compound; space group; case; method; remark; result; experimental value
CoPd3GeSi3; Pm, no. 6; pressure: 2 GPa; DFT (PBE); -; "longest distance from Co to its first shell of neighbours 2.466 Å; change in volume -1.266 %"; -
IrO2; P42/mnm; at 8 GPa; DFT (PBEsol); -; volume 10.3 Å³/atom; IrO2 (P42/mnm) at ambient pressure: volume 10.68 Å³/atom (diffraction)
Ba2LaTi3O8; P4/mmm, no. 123; -; rSCAN; doubtful: it includes the strain energy of another functional's geometry; formation energy -3.34 eV/atom; -
Rb4GaNbF12; P-3m1, no. 164; -; HSE06 hybrid DFT; -; calculated band gap 5.28 eV; -